Within HSE06, a thin (10-10)-oriented layer of MgLaCu2 (about 8 Å thick, with Co for the outermost Cu) is found to have a theoretical energy gap of 0.00 eV.
The (0001) surface of Mg3Hf3Zr (P63/m) (4.9 Å film) was studied in HSE06, where its theoretical energy gap equals 0.00 eV.
tetragonal Ti5Ru4Rh(110) surface (P4/mmm) (4.3 Å film) was studied in HSE06, where its theoretical energy gap equals 0.00 eV.
Within HSE12, trigonal RhPt2Ga2 (P-3m1) is found to have a theoretical energy gap of 0.00 eV.
tetragonal Rb2HgO2(110) surface (I4/mmm) (8.7 Å film) was studied in HSE12s+SOC, where its theoretical energy gap equals 3.68 eV.
trigonal Ga2Al2NP3(11-20) surface (P3m1) (7.3 Å film) was studied in HSE06, where its theoretical energy gap equals 2.44 eV.
monoclinic Sr2NbN3(001) surface (C2/c) (18.7 Å film) was studied in r²SCAN, where its theoretical energy gap equals 2.25 eV.
orthorhombic AuIn3(100) surface (Pmmn) (10.4 Å film) was studied in HSE06, where its theoretical energy gap equals 0.00 eV.
monoclinic BiSb3Se6(100) surface (P21/m) (11.4 Å film) was studied in HSE06, where its theoretical energy gap equals 1.16 eV.
Within r²SCAN+D3(BJ), the (110) surface of Sc2Zr2Ag (I4/mmm) (6.7 Å film) is found to have a theoretical energy gap of 0.00 eV.
rhombohedral ScFe6Ge4 (R-3m) was studied in r²SCAN (remark: not the ground state), where its theoretical energy gap equals 0.00 eV.
orthorhombic Ti4Ag3Au5 (Imm2) was studied in r²SCAN, where its theoretical energy gap equals 0.00 eV.
orthorhombic Ti5MoMn6(001) surface (Immm) (12.5 Å film) was studied in PBEsol, where its theoretical energy gap equals 0.00 eV.
The (111) surface of Nb (Fd-3m) (15.4 Å film) was studied in HSE06, where its theoretical energy gap equals 0.00 eV. In the lab, bulk Nb (Im-3m) shows a band gap of 0 eV (a metal, no gap).
Within HSE06, tetragonal ordered CoGe0.2Si0.8(101) surface (P4/m) (9.7 Å film) is found to have a theoretical energy gap of 0.00 eV.
monoclinic CdSnZn2Te4(100) surface (C2/m) (20.5 Å film) was studied in HSE06, where its theoretical energy gap equals 0.00 eV.
Within HSE06, Pt2Pd4In (C2/m) is found to have a theoretical energy gap of 0.00 eV.
tetragonal YCo2Si2(100) surface (I4/mmm) (11.5 Å film) was studied in PBEsol, where its theoretical energy gap equals 0.00 eV.
orthorhombic TaSe2 (Cmce) was studied in r²SCAN+D3(BJ), where its theoretical energy gap equals 0.00 eV. Experiment gives TaSe2 (P63/mmc) a band gap of 0 eV (a metal, no gap).
Within r²SCAN, orthorhombic HfZrNi2GaSb (Fdd2) is found to have a theoretical energy gap of 0.60 eV.
Within r²SCAN+D3(BJ)+SOC, monoclinic ordered PtSe1.5Te0.5 (Pm) is found to have a theoretical energy gap of 0.00 eV.
Within HSE06, a thin (100)-oriented layer of VGeSb (about 7 Å thick (on the ordered crystal's own axes)) is found to have a theoretical energy gap of 0.00 eV.
tetragonal VNi2Zn(110) surface (P4/mmm) (9.0 Å film) was studied in HSE06, where its theoretical energy gap equals 0.00 eV.
Within HSE03+SOC, tetragonal Sn2HgS3 (I4/mmm) is found to have a theoretical energy gap of 0.00 eV.